Computed values

EAM (force field) gives AgCu2Ni (R3m) a shear modulus (Hill average) of 28.23 GPa, a Young's modulus (Hill average) of 78.37 GPa, an elastic constant C11 of 159.2 GPa, an elastic constant C12 of 92.80 GPa, an elastic constant C13 of 86.48 GPa and an elastic constant C33 of 208.4 GPa. r²SCANh gives Hg2SSe (P3m1) (ε_biax = -1% in the (0001) plane) (remark: doubtful: the k-mesh, or the interpolation on it, may be too coarse) a calculated smallest direct gap of 0.250 eV. DFT-LDA predicts that CaHfS3 (P3m1) has a calculated smallest direct gap of 1.392 eV. DFT (PBE) gives In4MgO8Zn (F-43m) (at 9 GPa) a calculated band gap of 1.8 eV. BLYP predicts that wurtzite HgTe (P63mc) has a volume of 40 Å³/atom. In experiments on HgTe (F-43m), the volume is 34.01 Å³/atom (diffraction). GW (G0W0 from LDA) predicts that 3C-SiC (F-43m) (-2% biaxial strain in the (001) plane) has a calculated smallest direct gap of 5.698 eV. In the lab, unstrained SiC (3C, F-43m) shows a smallest direct gap of 5.8 eV (X5v-X1c critical point transition, assigned with band calculation, reflectivity). DFT-LDA predicts that antiperovskite Cr3GaN (ε_biax = +1% in the (001) plane) has a density of states within about 0.2 eV of the Fermi level of 1.004 states/eV per atom. DFT (PBEsol) predicts that AlAs2Ga (P3m1) has a mean electron mass of 0.07 m_e. HSE06 hybrid DFT predicts that a nanosheet of HfS2 (same cell size and shape as HfSe2) has an ionization energy of 7.2 eV. HSE06 hybrid DFT gives ClCsI2Sn (Pmmm) (-1.5% strain applied along the [010] axis) a calculated band gap of 2.3 eV. DFT (PBEsol) gives SnCdSeTe (R3m) (remark: doubtful) a density of states within about 0.2 eV of the Fermi level of 0.153 states/eV per atom. SevenNet-l3i5+D3(BJ) (machine-learned potential) gives S4SiTi (P-4m2) a bulk modulus of 27 GPa. DFT-LDA predicts that MoO6W (P4/mmm) (remark: without LO-TO splitting) has a top optical phonon of 967 cm-1. DFT (PBEsol) gives Co2Fe3Mn (P4/mmm) an energy of formation of 0.0 eV/atom. PBE+D3(BJ) predicts that As2SeTe2 (R-3m) (remark: doubtful: the gap is so narrow that the bands may be inverted) has a mean electron mass of 0.07 m_e. MACE-MPA-0 (machine-learned potential) predicts that CHfN2Nb2 (P-3m1) has a bulk modulus of 268 GPa.